Computed values

HfTaS3Se (space group P3m1) | r2SCAN+D3(BJ)-ATM | V/N 21.7 Å^3/atom
trigonal InGa<sub>5</sub>PAs<sub>5</sub> (space group #156) | PET-OMAD-S (machine-learned potential) | V/N 23.2 Å^3/atom
CuSbS2 (space group Pnma) | PBE+D3(BJ) | V/N 20.1 Å^3/atom; vs lab value: volume 20.69 Å³/atom (diffraction)
monoclinic Mg<sub>2</sub>CdZn<sub>3</sub>O<sub>6</sub> (space group #8), [001] axis strained uniaxially by -0.75% | vdW-DF-cx | theoretical VBM–CBM gap 1.21 eV
hexagonal WN (space group #186) | PBEsol (remark: doubtful) | mean Fermi speed 4.010 10⁵ m/s
monoclinic Ru<sub>2</sub>PtCoSi<sub>4</sub> (space group #6) | MACE-MPA-0 (machine-learned potential) | K<sub>0</sub> 189 GPa
Re<sub>2</sub>VS<sub>4</sub>Se<sub>2</sub>, atomically thin sheet, in-plane ε<sub>xx</sub> = ε<sub>yy</sub> = +4% | PBEsol (remark: doubtful) | WF 4.35 eV
monoclinic MoSi<sub>3</sub>C<sub>4</sub> (space group #8), -3% axial strain along [001] at fixed cross-section | GFN1-xTB (tight binding) (remark: doubtful: the average over energy may be far from the value at the Fermi level itself, and can even change the other way) | electronic density of states near the Fermi level (within about 0.4 eV) 0.210 states/eV per atom